With GGA-PBE, we obtain for MnCoPdNi (Pmm2) (-1% biaxial strain in the (010) plane) a V/N of 13 Å3/atom.
When Se (P21/c) is measured, the volume is 30.13 Å³/atom (diffraction). Calculations on elemental selenium (Pm-3m, cubic) with AM05 yield a V/N of 21 Å3/atom.